{"formula": "tetragonal Al3Au4La2Si", "sg": "P-4m2, tetragonal", "case": "platinum dopant on a gold site (PtAu) (site 1 of 3), 1 in 16", "xc": "HSE06", "substitution energy E_sub [eV]": -0.95}
{"formula": "rhombohedral Hf4Te3SeH4I4", "sg": "R3m, rhombohedral", "xc": "rVV10", "B_0 [GPa]": 38}
{"formula": "orthorhombic BiSr2RbO5", "sg": "Immm, orthorhombic", "xc": "PBEsol", "Debye temperature derived from elastic moduli [K]": 347.1}
{"formula": "trigonal Al2Ga2As3Sb", "sg": "P3m1, trigonal", "case": "neutral arsenic-on-aluminum antisite (AsAl) (site 1 of 2), 32-atom cell", "xc": "r2SCAN", "calculated energy gap between occupied and unoccupied states [eV]": 0.000}
{"formula": "orthorhombic ZnSe", "sg": "Pmmn, orthorhombic", "case": "(1 0 0) surface, 4.0 Å film", "xc": "HSE06", "calculated E_g (direct) [eV]": 3.501, "measured": "bulk ZnSe (F-43m): band gap 2.82 eV"}
{"formula": "Ca4Ag2ZnGa", "sg": "R-3m", "case": "(11-20) surface, 12.8 Å film", "xc": "r²SCAN+D3(BJ)+SOC", "work function Φ [eV]": 3.08}
{"formula": "monoclinic Ga3InAsSb3", "sg": "Cm, monoclinic", "xc": "PBEsol", "B_0 [GPa]": 60}
{"formula": "orthorhombic Pb2SSe", "sg": "Fmmm, orthorhombic", "case": "(1 0 0) surface, 10.6 Å film", "xc": "HSE06", "calculated band gap [eV]": 0.51, "measured": "bulk PbS0.5Se0.5 (alloy, Fm-3m): band gap 0.33 eV (300 K)"}
{"formula": "rhombohedral Al7CuPt4", "sg": "R3m, rhombohedral", "case": "neutral oxygen at an interstitial site (O(i)), 48-atom cell, from the pure elements", "xc": "AM05", "remark": "doubtful: it includes the strain energy of another functional's geometry", "formation energy E_f [eV]": -1.47}
{"formula": "MoPt5Cu4", "sg": "P4/mmm", "case": "Pd substituting for Pt (site 2 of 3), 20% Pd", "xc": "r2SCAN", "D(E) averaged from about 0.4 eV below to about 0.4 eV above E_F [states/eV per atom]": 0.813}
{"formula": "monoclinic Sc6SiSe3S2", "sg": "C2/m, monoclinic", "case": "(0 1 0) surface, 5.6 Å film", "xc": "HSE06", "D(E) averaged from about 0.2 eV below to about 0.2 eV above E_F [states/eV per atom]": 0.312}
{"formula": "monoclinic U2SbAsSe2", "sg": "P2_1/m, monoclinic", "xc": "r2SCAN", "calculated band gap [eV]": 0.00}
{"formula": "monoclinic Sc2S3", "sg": "C2/c, monoclinic", "case": "(0 1 0) surface, 21.7 Å film", "xc": "HSE06", "mean NN distance [Å]": 2.501, "height difference between the highest and lowest nuclei in the film [Å]": 20.07, "minimum interatomic distance [Å]": 2.399}
{"formula": "CdHg5S2Te4", "sg": "P3m1", "case": "Se substituting for Te (site 3 of 4), 1 in 12", "xc": "MACE-MPA-0 (machine-learned potential)", "substitution energy E_sub [eV]": -0.14}
{"formula": "orthorhombic Nb7TaP8", "sg": "Cmm2, orthorhombic", "case": "oxygen dopant on a phosphorus site (OP) (site 3 of 5), 12.5% O", "xc": "r2SCAN", "lattice parameter a [Å]": 6.564, "b-axis lattice constant [Å]": 6.641, "unit cell dimension c [Å]": 11.31, "avg. dopant–NN distance (6 neighbors) [Å]": 2.466, "change in cell volume per atom [%]": -3.278}
{"formula": "monoclinic Ta2TiSe4", "sg": "C2/m, monoclinic", "case": "(1 1 0) surface, 13.1 Å film", "xc": "BEEF-vdW", "remark": "doubtful: it includes the strain energy of another functional's geometry", "E_surf [J/m^2]": 0.87}
{"formula": "HfS3", "sg": "P21/m", "case": "Bi substituting for Hf, 1 in 8", "xc": "LDA", "remark": "doubtful", "net spin magnetisation per cell [μ_B]": 0.170, "highest spin moment of any atom [μ_B]": 0.016}
{"formula": "orthorhombic Ga4Au3PdY2", "sg": "C222, orthorhombic", "case": "lithium dopant on a gallium site (LiGa) (site 2 of 3), 1 in 12", "xc": "PBEsol", "D(E) averaged from about 0.4 eV below to about 0.4 eV above E_F [states/eV per atom]": 0.526}
{"formula": "monoclinic Nb2TaSe6H3", "sg": "Cm, monoclinic", "xc": "r²SCAN+D3(BJ)", "volume per atom [Å3/atom]": 16.8}
{"formula": "LaCuGa", "sg": "P31m", "case": "Mg substituting for Cu (next to 3 Ga and 6 La), 1 in 18", "xc": "PBEsol", "D(E) averaged from about 0.4 eV below to about 0.4 eV above E_F [states/eV per atom]": 0.576}
{"formula": "cubic RhZrAs", "sg": "F-43m, cubic", "case": "(1 1 0) surface, 4.3 Å film", "xc": "r2SCAN", "E_surf [J/m^2]": 1.73}
{"formula": "orthorhombic OsRuPu2B8", "sg": "Amm2, orthorhombic", "xc": "HSE06", "remark": "not the ground state", "magnetic moment per atom [μ_B/atom]": 0.84}
{"formula": "rhombohedral TlGdSe2", "sg": "R-3m, rhombohedral", "xc": "PBEsol+U", "highest spin moment of any atom [μ_B]": 6.877}
{"formula": "tetragonal IrFeYSi2", "sg": "I-4m2, tetragonal", "xc": "SevenNet-l3i5 (machine-learned potential)", "G_Hill [GPa]": 64.35, "modulus of elasticity (Hill average) [GPa]": 170.0, "elastic constant C11 [GPa]": 236.1, "elastic constant C12 [GPa]": 116.1, "elastic constant C13 [GPa]": 119.9, "elastic constant C33 [GPa]": 243.1}
{"formula": "Ti2Pd2Ag", "sg": "P4/mbm", "case": "(100) surface, 3.7 Å film", "xc": "EAM (force field)", "E_surf [J/m^2]": 1.30}
{"formula": "Rh2ZnIn2", "sg": "P4/mbm", "case": "(100) surface, 6.5 Å film", "xc": "vdW-DF2", "work function Φ [eV]": 4.27}
{"formula": "tetragonal Au3Hf2", "sg": "I4/mmm, tetragonal", "case": "(1 1 0) surface, 7.3 Å film", "xc": "HSE06", "calculated band gap [eV]": 0.00}
{"formula": "cubic Sr4SbTe3", "sg": "Pm-3m, cubic", "case": "neutral vacant tellurium site (VTe), 32-atom cell, from the pure elements", "xc": "WC", "formation energy E_f [eV]": 2.10}
{"formula": "AgKF5", "case": "film with its surfaces parallel to the (100) planes, about 13 Å thick (on the ordered crystal's own axes), with Br for the outermost F", "xc": "HSE06", "D(E) averaged from about 0.2 eV below to about 0.2 eV above E_F [states/eV per atom]": 0.234}
{"formula": "tetragonal SnCdNaKS4", "sg": "I-4, tetragonal", "case": "(1 0 0) surface, 17.4 Å film", "xc": "SCAN+rVV10", "ionization potential (IP) [eV]": 6.24}
{"formula": "Mo5Se8Te2", "case": "scandium dopant on a molybdenum site (ScMo) (site 4 of 5) in a sheet, 10% Sc", "xc": "HSE06", "remark": "doubtful", "work function Φ [eV]": 5.35}
{"formula": "tetragonal V2Se", "sg": "P4/nmm, tetragonal", "case": "atomically thin sheet, 1 layer", "xc": "TM", "remark": "doubtful: it includes the strain energy of another functional's geometry", "formation energy from the elements [eV per atom]": -0.48}